Computed values

Task: estimate the MACE-MPA-0 (machine-learned potential) result for tetragonal PbGeO4 (I41md).
Answer: formation enthalpy -1.3 eV/atom

Q: What does MACE-MPA-0 (machine-learned potential) give for rutile-type iridium(IV) oxide (+1.5% biaxial strain in the (001) plane)?
A: The energy difference ΔE with respect to the unstrained lattice is 5.692 meV atom⁻¹ and the mean in-plane stress σ∥ (positive = tensile) is 5.327 GPa.

Q: What does PET-OMat-S (machine-learned potential) give for monoclinic HfTiMo2Si4 (Pm)?
A: The formation enthalpy is -0.5 eV/atom.

Q: What does LAK give for tetragonal tungsten(VI) sulfide (P-421m) (at 1.5 GPa)?
A: The hole effective mass mh* harmonically averaged over directions is 0.813 m₀.

Q: What does PBE+U give for trigonal K2In2Cr2O7 (P-3m1)?
A: The maximum site-projected spin moment is 2.900 μB.

Q: What does rev-vdW-DF2 give for W3MoS2Se6 (P3m1) (-3% uniaxial strain along [1-100])?
A: The energy difference ΔE with respect to the unstrained lattice is 11.30 meV atom⁻¹ and the applied uniaxial stress (σ > 0 for tension) is -6.073 GPa.

As measured, Nb2P5 (Pnma) has a = 16.727, b = 3.345, c = 7.909 Å (orthorhombic high-pressure phase, quenched, single crystal, 150 K, Pnma setting, single-crystal X-ray diffraction, on the paper's own axes).
Q: What does PBE give for orthorhombic Nb2P5 (Pnma)?
A: The cell parameter a is 16.82 Å, the unit cell dimension b is 3.357 Å, the c-axis length is 7.934 Å, the mass density is 5.051 g/cm^3, the avg. NN distance rNN is 2.410 Å and the minimum first-shell coordination distance d_min of Nb is 2.503 Å.

Q: What does PW91 give for delta2-molybdenum mononitride (+4.5% shear strain between [1-100] and [11-20])?
A: The D(E) averaged from about 0.2 eV below to about 0.2 eV above EF is 0.503 states/eV per atom, the average band velocity magnitude at EF is 6.632 10⁵ m/s, the energy difference ΔE with respect to the unstrained lattice is 12.62 meV atom⁻¹ and the shear stress component is 8.612 GPa.

Q: What does SCAN give for FeYAsS (P4/nmm) (spins alternating (001) planes)?
A: The D(E) averaged from about 0.4 eV below to about 0.4 eV above EF is 0.339 states/eV per atom and the maximum site-projected spin moment is 2.374 μB.

In the lab, GaAl3O6 (alloy, R-3c) shows a band gap of 7.88 eV (film, XPS energy-loss onset).
Task: estimate the HSE06@PBE result for rhombohedral GaAl3O6 (R-3).
Answer: computed VBM–CBM gap 6.5 eV

Q: What does rev-vdW-DF2 give for monoclinic CrMnP2S6 (C2) (+1.5% biaxial strain in the (001) plane) (remark: doubtful: the average over energy may be far from the value at the Fermi level itself, and can even change the other way)?
A: The D(E) averaged from about 0.2 eV below to about 0.2 eV above EF is 0.233 states/eV per atom and the degree of spin polarisation around EF is -76.72 %.

Task: estimate the rVV10 result for trigonal PbSi2CGe2 (P3m1) (-1.6% biaxial strain in the (0001) plane).
Answer: computed VBM–CBM gap 0.0 eV

Task: estimate the PBE result for WMoS3Se (P3m1) (+1.6% biaxial strain in the (0001) plane) (remark: doubtful: the gap is so narrow that the bands may be crossed or inverted).
Answer: computed VBM–CBM gap 0.1 eV

Q: What does r2SCAN+D3(BJ) give for tetragonal LiAsSe2 (P4/mmm) (remark: doubtful)?
A: The D(E) averaged from about 0.2 eV below to about 0.2 eV above EF is 0.134 states/eV per atom.

Task: estimate the PET-OMat-S (machine-learned potential) result for hexagonal TiHfN2 (P-6m2).
Answer: min. optical phonon freq. at Γ (imag. as negative) 202.6 1/cm

Task: estimate the PBE result for rhombohedral Ba4PdO6 (R-3c) (+0.8% biaxial strain in the (10-10) plane).
Answer: hole effective mass mh* harmonically averaged over directions 1.421 m₀, energy difference ΔE with respect to the unstrained lattice 0.808 meV atom⁻¹ and mean in-plane stress σ∥ (positive = tensile) 1.064 GPa

Task: estimate the PBEsol result for β′-MoO3 (P21/c) (-0.5% biaxial strain in the (001) plane).
Answer: energy difference ΔE with respect to the unstrained lattice 0.164 meV atom⁻¹ and mean in-plane stress σ∥ (positive = tensile) -0.586 GPa

Q: What does PET-OMat-S (machine-learned potential) give for tetragonal Cu2MnGaTe4 (I-4)?
A: The Hill shear modulus is 13.38 GPa, the Young's modulus E in the Hill approximation is 36.70 GPa, the elastic stiffness coefficient c11 is 58.22 GPa, the elastic stiffness coefficient c12 is 42.11 GPa, the elastic stiffness coefficient c13 is 41.79 GPa and the elastic stiffness coefficient c33 is 59.89 GPa.

When NiSi (Pnma) is measured, the formation enthalpy is -89.6 kJ/mol, or -0.464 eV/atom (298 K).
Task: estimate the PBEsol result for NiSi (P63/mmc) (started as NiAs type) (remark: doubtful: it includes the strain energy of another functional's geometry).
Answer: formation enthalpy -0.5 eV/atom

Task: estimate the SevenNet-l3i5 (machine-learned potential) result for rhombohedral TaVS2 (R-3m) (remark: doubtful: it relaxed to a cell whose proportions differ from the given one's by over 8%).
Answer: Hill shear modulus 46.32 GPa, Young's modulus E in the Hill approximation 126.8 GPa, elastic stiffness coefficient c11 244.8 GPa, elastic stiffness coefficient c12 125.8 GPa, elastic stiffness coefficient c13 129.2 GPa and elastic stiffness coefficient c33 199.0 GPa

Task: estimate the MACE-MPA-0 (machine-learned potential) result for α2-trititanium aluminide (-2.25% biaxial strain in the (0001) plane) (remark: without LO-TO splitting).
Answer: ω_max(Γ) 284 1/cm

Task: estimate the EAM (force field) result for orthorhombic CuCoPtNi (Pmmm) (-1.5% biaxial strain in the (100) plane).
Answer: V/N 12 Å³ per atom

Q: What does PBE+D3(BJ) give for orthorhombic GeMoN2F4 (Amm2) (remark: doubtful)?
A: The V/N is 15 Å³ per atom.

Q: What does MACE-MPA-0 (machine-learned potential) give for rhombohedral CaMgS2 (R-3m) (remark: without LO-TO splitting)?
A: The ω_max(Γ) is 298 1/cm.

Experiment gives unstrained Fe3Pt (Cu3Au (L1_2) type, ordered, Pm-3m) a saturation moment per atom of 2.2 μB (extrapolated to 0 K, magnetization).
Task: estimate the WC result for L12 Fe3Pt (Pm-3m) (-1.2% biaxial strain in the (001) plane).
Answer: net spin moment 2.1 μ_B/atom

Task: estimate the PBEsol result for monoclinic TiSn3O8 (P2).
Answer: mass density 6.390 g/cm^3, avg. NN distance rNN 1.987 Å, cell parameter a 4.705 Å, unit cell dimension b 5.706 Å, c-axis length 5.149 Å and interaxial angle β in the conventional cell 90.33 deg

Q: What does PBEsol give for tetragonal Sr2TiNbO6 (P4/mmm)?
A: The formation enthalpy is -3.1 eV/atom.

Task: estimate the PBEsol result for hexagonal ScH3O3 (P63) (on the lattice of YH3O3).
Answer: computed VBM–CBM gap 4.2 eV

Task: estimate the r2SCAN result for La2ScAlO6 (P4/mmm) (remark: without LO-TO splitting).
Answer: ω_max(Γ) 757 1/cm

Task: estimate the WC result for orthorhombic YNiC2 (Amm2).
Answer: formation enthalpy -0.4 eV/atom

Task: estimate the r2SCAN result for Ge2SiC (Cm).
Answer: formation enthalpy 0.3 eV/atom

Task: estimate the revPBE result for AuInSe2 (P3m1).
Answer: D(E) averaged from about 0.2 eV below to about 0.2 eV above EF 0.170 states/eV per atom